Simulation summary

1. hercynite (iron aluminate): r2SCAN+D4 spin moment of Fe 3.23 μB
2. ilmenite (iron(II) titanate): vdW-DF-cx spin moment of Fe 3.35 μB [experimental value: ordered moment = 4 μB (for Fe, approximate, neutron diffraction)]
3. Fe₂Ge₃ (No. 116): optB86b-vdW spin moment of Fe 0.00 μB
4. tetragonal iron telluride: revTPSS spin moment of Fe 2.02 μB [experimental value: ordered moment = 2.3 μB (for Fe, approximate)]
5. hexagonal FeGe (P6/mmm): BEEF-vdW spin moment of Fe 1.78 μB [experimental value: ordered moment = 1.6 μB (single crystal, for Fe, 4.2 K, single-crystal neutron diffraction)]
6. marcasite-type iron diselenide (No. 58): HSEsol spin moment of Fe 0.00 μB
7. isoferroplatinum (FePt₃): BEEF-vdW spin moment of Fe 3.40 μB, spin moment of Pt 0.17 μB [experimental value: ordered moment = 3.3 μB (Cu3Au type, for Fe, 0 K, saturation moment)]
8. FeTe₂O₅Br (No. 14): r2SCAN+U+rVV10 spin moment of Fe 3.94 μB [experimental value: ordered moment = 4.02 μB (single crystal, for Fe, amplitude of incommensurate modulated moment, combined 1.8 K and 5 K data, neutron diffraction)]